{"formula": "orthorhombic K2Rb3CsBr6", "sg": "Cmmm, no. 65", "xc": "SevenNet-l3i5 (machine-learned potential)", "Hill shear modulus [GPa]": 5.44, "Hill-averaged Young's modulus [GPa]": 14.49, "Γ-point frequency of the computational cell's topmost phonon branch [cm^-1]": 104.3, "mixing enthalpy with respect to P4/mmm CsRbBr2 and P4/mmm RbKBr2 [meV/atom]": 5.667, "Poisson's ratio (Hill)": 0.331, "isotropic aggregate VP [km/s]": 2.464}
{"formula": "4H-ZnSe(10-10)", "sg": "P63mc, no. 186", "case": "6.9 Å thick", "xc": "PET-OMat-S (machine-learned potential)", "surface energy [J m⁻²]": 0.36, "experiment": "ZnSe (F-43m): surface energy 0.6 J/m² ((110) face, fracture energy, fracture experiments)"}
{"formula": "monoclinic CrZrTi3N5", "sg": "Cm, no. 8", "xc": "PET-OMat-S (machine-learned potential)", "V/N [Å^3/atom]": 10.1}
{"formula": "wurtzite ZnTe(10-10)", "sg": "P63mc, no. 186", "case": "11.1 Å thick", "xc": "DFT (PBEsol)", "calculated minimum direct energy gap [eV]": 1.671, "experiment": "ZnTe (P63mc): band gap 2.3 eV (nanostructure, micro-photoluminescence of single nanowires at room temperature)"}
{"formula": "trigonal W4SSe7", "sg": "P3m1, no. 156", "case": "S_i×, 36-atom supercell", "xc": "HSE06@PBE", "calculated largest spacing between adjacent energy levels near the Fermi level [eV]": 0.881, "calculated E_LUMO − E_HOMO [eV]": 0.881}
{"formula": "rhombohedral BiNaF4(11-20)", "sg": "R-3m, no. 166", "case": "8.2 Å thick", "xc": "PBE0@PBE", "calculated minimum direct energy gap [eV]": 6.619}
{"formula": "NbMoN2", "sg": "Imm2", "case": "S substituting for N (next to 4 Mo and 2 Nb), 6.25% S", "xc": "DFT (PBEsol)", "length of lattice vector a [Å]": 2.916, "b [Å]": 11.51, "unit-cell parameter c [Å]": 4.994, "mean dopant–neighbour distance over the 6 closest atoms [Å]": 2.354, "relative variation of the volume per atom [%]": 2.881}
{"formula": "3C-SiC", "sg": "F-43m", "case": "Bi substituting for Si, 1 in 27", "xc": "r2SCAN meta-GGA", "remark": "doubtful: it includes the strain energy of another functional's geometry", "energy of substitution [eV]": 6.24}
{"formula": "monoclinic GaLiCs2H4F2", "sg": "C2/m, no. 12", "xc": "DFT (PBEsol)", "conduction-band effective mass [m_0]": 0.59}
{"formula": "orthorhombic PtCs2IBr3", "sg": "Amm2, no. 38", "case": "Te_I, on 1 of 4 sublattice sites", "xc": "r²SCAN+D3(BJ)-ATM", "remark": "doubtful: it includes the strain energy of another functional's geometry", "energy of substitution [eV]": 1.80}
{"formula": "rock-salt TiN", "sg": "Fm-3m", "case": "B substituting for N, 1 in 16", "xc": "DFT (PBE)", "average DOS within approximately ±0.4 eV of the Fermi level [states/eV per atom]": 0.409}
{"formula": "trigonal Ge3Si", "sg": "P3m1, no. 156", "xc": "DFT (PBEsol)", "length of lattice vector a [Å]": 3.959, "unit-cell parameter c [Å]": 6.530}
{"formula": "monoclinic AlGa4As5", "sg": "Cm, no. 8", "xc": "DFT (PBEsol)", "remark": "doubtful: it relaxed to a cell whose proportions differ from the given one's by over 8%", "conduction-band effective mass [m_0]": 0.04}
{"formula": "monoclinic Ga8LiNa(010)", "sg": "C2/m, no. 12", "case": "8.4 Å thick", "xc": "AM05", "E_vac − EF [eV]": 3.63}
{"formula": "orthorhombic Ga2In2TeSe3", "sg": "Fmm2, no. 42", "xc": "PET-OMAD-S (machine-learned potential)", "Γ-point frequency of the computational cell's topmost phonon branch [cm^-1]": 255.4}
{"formula": "alpha-cristobalite SiO2", "sg": "P41212", "case": "B substituting for Si, 25% B", "xc": "DFT (PBE)", "net μ_spin per cell [μB]": 1, "largest local magnetic moment (spin contribution) [μB]": 0.143}
{"formula": "monoclinic BiSb3Te6", "sg": "Cm, no. 8", "case": "2D form, 2L", "xc": "PBE+D3(BJ)", "ionization potential (IP) [eV]": 4.36}
{"formula": "Al2NP", "sg": "R3m", "case": "neutral P vacancy, 28-atom cell, from the pure elements", "xc": "MACE-MPA-0 (machine-learned potential)", "formation enthalpy [eV]": 1.68}
{"formula": "monoclinic NbTaScLaO8", "sg": "C2, no. 5", "xc": "DFT-LDA", "density [g/cm^3]": 6.843, "avg. NN distance rNN [Å]": 1.951, "length of lattice vector a [Å]": 6.896, "b [Å]": 10.76, "unit-cell parameter c [Å]": 5.008, "conventional unit cell angle β [deg]": 130.1}
{"formula": "Ga2AlAs3", "sg": "Imm2", "case": "(010) surface, 18.3 Å film", "xc": "DFT (PBE)", "avg. NN distance rNN [Å]": 2.481, "film thickness t from the outermost nuclear positions [Å]": 16.73, "shortest interatomic contact [Å]": 2.463}
{"formula": "monoclinic PdPtSi2", "sg": "Cc, no. 9", "xc": "DFT (PBEsol)", "average DOS within approximately ±0.4 eV of the Fermi level [states/eV per atom]": 0.262}
{"formula": "trigonal Sn3ZrS8", "sg": "P-3m1, no. 164", "xc": "r²SCAN+D3(BJ)", "density [g/cm^3]": 4.233, "avg. NN distance rNN [Å]": 2.570, "length of lattice vector a [Å]": 7.334, "unit-cell parameter c [Å]": 5.926, "average distance from S to its 3 nearest neighbors [Å]": 2.574}
{"formula": "triclinic TiGeSi2N4O2", "sg": "P1, no. 1", "xc": "DFT (PBE)", "mean clamped-ion dielectric constant": 4.249, "zero-frequency electronic refractive index (directional average)": 2.061}
{"formula": "trigonal TiS2", "sg": "P-3m1, no. 164", "xc": "DFT-LDA", "E_form [eV/atom]": -1.55, "experiment": "formation enthalpy -1.4064 eV/atom (298 K)"}
{"formula": "orthorhombic BaSi(100)", "sg": "Cmcm, no. 63", "case": "10.1 Å thick", "xc": "DFT (PBE)", "calculated bandgap [eV]": 0.00}
{"formula": "rhombohedral GaIn4P3As2", "sg": "R3m, no. 160", "xc": "DFT (PBEsol)", "length of lattice vector a [Å]": 4.155, "unit-cell parameter c [Å]": 51.06, "density [g/cm^3]": 5.037, "avg. NN distance rNN [Å]": 2.527, "shortest interatomic contact [Å]": 2.449}
{"formula": "BaSrSi4", "sg": "P-3m1", "case": "Ni substituting for Si (site 1 of 2), 1 in 16", "xc": "DFT (PBE)", "average DOS within approximately ±0.4 eV of the Fermi level [states/eV per atom]": 0.382}
{"formula": "BPS4", "sg": "I-4", "case": "Si substituting for B, 1 in 5", "xc": "DFT (PBE)", "calculated largest spacing between adjacent energy levels near the Fermi level [eV]": 1.911, "calculated E_LUMO − E_HOMO [eV]": 0.000, "experiment": "undoped BPS4 (alloy, Ibam): band gap 3.3 eV (UV-vis-NIR spectroscopy)"}
{"formula": "InGa2AlO6", "sg": "Cm", "case": "Si substituting for Ga (site 1 of 2), 1 in 6", "xc": "DFT (PBEsol)", "calculated largest spacing between adjacent energy levels near the Fermi level [eV]": 2.159, "calculated E_LUMO − E_HOMO [eV]": 0.000}
{"formula": "ZrHfO4", "sg": "P-4m2", "case": "neutral Zr vacancy, 24-atom cell", "xc": "DFT (PBEsol)", "average nearest-neighbor outward relaxation at the defect site [Å]": 0.060, "largest atomic shift in the host crystal [Å]": 0.305}
{"formula": "Li3Bi", "sg": "P63/mmc", "xc": "HSE06 hybrid DFT", "calculated bandgap [eV]": 0.82, "experiment": "Li3Bi (Fm-3m): band gap 0.7 eV (thermal gap)"}
{"formula": "In2ScGa3N6", "sg": "Cm", "xc": "DFT (PBEsol)", "average distance from Ga to its 4 nearest neighbors [Å]": 1.975, "average distance from Sc to its 4 nearest neighbors [Å]": 2.097}